Within PET-OMat-S (machine-learned potential), FeTaO4 (F222) (+0.8% uniaxial strain along [100]) is found to have a volume of 12.8 Å³/atom.
Within PBE, InAlP<sub>2</sub> (P-4m2) (-0.8% biaxial strain in the (001) plane) is found to have a volume of 23.2 Å³/atom.
SnGeSb4Se8 (Cm) was studied in PET-OMat-S (machine-learned potential), where its volume equals 29.4 Å³/atom.
SnWO5 (Pm) (+1.5% biaxial strain in the (010) plane) was studied in r2SCAN, where its volume equals 14.0 Å³/atom.
Measurements on Ga2O3 (C2/m) find a volume of 10.44 Å³/atom (273 K, diffraction). Within MACE-MPA-0 (machine-learned potential), beta-Ga2O3 (C2/m) is found to have a volume of 10.9 Å³/atom.
Within PET-OMat-S (machine-learned potential), In<sub>3</sub>GaP<sub>4</sub> (P-43m) is found to have a volume of 25.0 Å³/atom.
CaCdSnH<sub>2</sub> (P3m1) was studied in PBEsol, where its volume equals 17.2 Å³/atom.
GeSiS2Se2 (C2) (C2 order with 50% unlike pairs) was studied in LDA, where its volume equals 23.2 Å³/atom.
Measurements on CaAl2 (Fd-3m) find a volume of 21.49 Å³/atom (diffraction). Within revTPSS, C15 CaAl2 (Fd-3m) is found to have a volume of 21.0 Å³/atom.
Within MACE-MPA-0 (machine-learned potential), SnHfSiO6 (P2) (+1% biaxial strain in the (001) plane) is found to have a volume of 20.4 Å³/atom.
Experiment gives ZnO (P63mc) a volume of 11.90 Å³/atom (293 K, diffraction). rock-salt ZnO (Fm-3m) was studied in AM05, where its volume equals 9.7 Å³/atom.
Within Stillinger-Weber (force field), Cd<sub>2</sub>HgZn<sub>2</sub>S<sub>5</sub> (Cm) (-0.5% uniaxial strain along [010]) is found to have a volume of 22.7 Å³/atom.
Within r2SCAN, K<sub>2</sub>CdZnBi<sub>2</sub> (P-6m2) is found to have a volume of 35.6 Å³/atom.
AgCu<sub>2</sub>Al (R3m) was studied in r2SCAN, where its volume equals 13.7 Å³/atom.
SrFe<sub>2</sub>P<sub>2</sub>O<sub>8</sub> (R-3) was studied in PBE+U, where its volume equals 12.1 Å³/atom.
GeSi<sub>3</sub>O<sub>8</sub> (P312) (P312 order with 50% unlike pairs) was studied in rigid-ion Morse (force field), where its volume equals 17.6 Å³/atom.
Within PBEsol, In<sub>2</sub>Ga<sub>2</sub>AlAs<sub>5</sub> (Cm) (+1.5% uniaxial strain along [001]) is found to have a volume of 24.9 Å³/atom.
Cs2AgAlF6 (Fm-3m) was studied in rev-vdW-DF2, where its volume equals 16.8 Å³/atom.
Within PBE+D3(BJ), WZrS4 (P-6m2) (+3% biaxial strain in the (0001) plane) is found to have a volume of 20.3 Å³/atom.
YInAlN<sub>3</sub> (C2/m) was studied in PET-OMAD-S (machine-learned potential), where its volume equals 11.9 Å³/atom.
Within r2SCAN, Cd<sub>4</sub>ZnO<sub>5</sub> (I4/m) is found to have a volume of 12.4 Å³/atom.
Hg2Cd2O3S (P4/mmm) was studied in PBEsol, where its volume equals 15.5 Å³/atom.
Ba2TiNbO6 (P4/mmm) was studied in r2SCAN, where its volume equals 13.3 Å³/atom.
In the lab, unstrained Pr2CuO4 (I4/mmm) shows a volume of 13.69 Å³/atom (diffraction). praseodymium cuprate (I4/mmm) (-1% uniaxial strain along [100]) was studied in CHGNet 0.3.0 (machine-learned potential), where its volume equals 14.2 Å³/atom.
As measured, AuSn4 (Aea2) has a volume of 24.84 Å³/atom (diffraction). eta-AuSn<sub>4</sub> (Ccce) was studied in PET-MAD-S 1.6 (machine-learned potential), where its volume equals 25.6 Å³/atom.
lithium niobate-type zinc metagermanate (-1% biaxial strain in the (0001) plane) was studied in PET-MAD-S 1.6 (machine-learned potential), where its volume equals 9.4 Å³/atom.
Hf<sub>3</sub>N<sub>2</sub>O<sub>3</sub> (Cmcm) (+2.25% uniaxial strain along [001]) was studied in PBE, where its volume equals 14.2 Å³/atom.
scheelite lutetium niobate (at 5 GPa) was studied in PBEsol, where its volume equals 11.3 Å³/atom.
Experimentally, KNO2 (Cm) has a volume of 18.41 Å³/atom (diffraction). potassium nitrite (Cm) was studied in PBEsol, where its volume equals 18.4 Å³/atom.
Within Tersoff (force field), GeSi7 (Pmm2) (at 2 GPa) is found to have a volume of 19.9 Å³/atom.
Within PBE+D3(BJ), V<sub>2</sub>SSe<sub>3</sub> (P3m1) (-2% biaxial strain in the (0001) plane) is found to have a volume of 18.0 Å³/atom.
Within PBEsol, scandium tantalate (Cmc2<sub>1</sub>) is found to have a volume of 12.6 Å³/atom.